Computed values

We ran PBE+U on a (100)-oriented surface of Sr<sub>2</sub>HfTiO<sub>6</sub> in I4/m, tetragonal (11.2-Å-thick slab) and found that its ionisation energy is 6.0 eV. We ran r2SCAN+rVV10 on a sheet of ordered Mg<sub>0.5</sub>Zn<sub>0.5</sub>I<sub>2</sub> in P2/m, monoclinic (thickness 1 layer) and found that its electron effective mass m* is 0.39 m_e. We ran r²SCAN on a neutral vacancy on the N sublattice (site 2 of 4) in α-germanium(IV) nitride (supercell of 28 atoms, under germanium-rich conditions) and found that its formation enthalpy is 2.9 eV. We ran HSE06@PBE on the (110) surface of SnS2 in I-42d (15.2 Å film) and found that its conduction band minimum below the vacuum level is 4.9 eV. In experiments on SnS2 (P-3m1), the electron affinity is 4.16 eV (single crystal, 300 K, slight surface contamination, possible band bending, XPS and IPES). When the (010) surface of Na3PN2O6 in Imm2 (10.5 Å film) is calculated with PBEsol, the calculated band gap is 2.4 eV. We ran PBE on the (100) surface of WMo5 in P2/m (5.4 Å film) and found that its electronic DOS in a window of about ±0.2 eV centered on the Fermi energy is 1.198 states/eV per atom. When a (100)-oriented surface of ordered Hf<sub>0.5</sub>Zr<sub>0.5</sub>O<sub>2</sub> in Pmmn, orthorhombic (7.1-Å-thick slab) is calculated with PBE (remark: doubtful: it includes the strain energy of another functional's geometry), the surface energy σ is 0.9 J/m². We ran r²SCAN on a substitutional Cd impurity at the In site (6-fold site) in Ni<sub>3</sub>In<sub>2</sub>S<sub>2</sub> shandite (1-in-8 replacement) and found that its electronic DOS in a window of about ±0.4 eV centered on the Fermi energy is 0.414 states/eV per atom. We ran PET-OMAD-S (machine-learned potential) on In4PNAs2 in Pm and found that its ΔE<sub>mix</sub> vs. R3m In<sub>2</sub>PAs and R3m In<sub>2</sub>NAs is 17.67 meV/atom. When ZnSnS<sub>3</sub> in R3c, rhombohedral is calculated with PET-MAD-S 1.6+D3(BJ) (machine-learned potential), the formation enthalpy is -0.6 eV/atom. When In2GaP3 in Cmc21 is calculated with PET-OMat-S (machine-learned potential), the polycrystalline longitudinal sound velocity is 5.037 km s⁻¹, the transverse elastic wave velocity in the polycrystal is 2.884 km s⁻¹ and the θ<sub>D</sub> from the mean sound velocity is 328.8 K. When matlockite-type SrFCl in P4/nmm, tetragonal is calculated with PBE, the ε(0) is 10. When it is measured, the static permittivity is 8.2 (in the basal plane). When Na2MnN2 in P-3m1 is calculated with PBEsol, the calculated band gap is 0.0 eV. We ran PBE+D3 on a (11-20)-oriented surface of wurtzite aluminium phosphide in P6<sub>3</sub>mc, hexagonal (11.6-Å-thick slab) (remark: doubtful: it includes the strain energy of another functional's geometry) and found that its surface energy σ is 1.0 J/m². We ran PBE on Ti substituting for Hf in HfZrCN in R3m (1 in 7) and found that its a-axis lattice constant is 3.258 Å, its cell length c is 16.00 Å, its mean distance between the dopant and its 6 nearest neighbours is 2.265 Å and its relative change in volume per atom is -1.146 %. When Li<sub>2</sub>MnCoAs<sub>2</sub> in P-4m2, tetragonal is calculated with PET-OMat-S (machine-learned potential), the bulk elastic modulus is 61 GPa.